Formula & Symmetry & System & experimental value & Theory & Remark & Result \\
\hline
chalcopyrite SnZnAs2 & - & - & volume = 25.04 Å³/atom (diffraction) & DFT (PBEsol) & - & volume 25.0 Å^3/atom \\
tetragonal InCu & I4/m & neutral indium-site vacancy (V_In), indium-rich, 24 atoms/cell & - & DFT (PBEsol) & - & defect formation energy 1.22 eV \\
rhombohedral Al4InAsSb4(11-20) slab & R3m & thickness t = 8.7 Å & - & HISS & - & calculated lowest direct band-gap energy E_dir 1.992 eV \\
tetragonal TaHfScO6 & P42nm & neutral scandium-site vacancy (V_Sc), 36 atoms per supercell, pure elements as reference & - & r2SCAN+D3(BJ) & doubtful: it includes the strain energy of another functional's geometry & defect formation energy 15.33 eV \\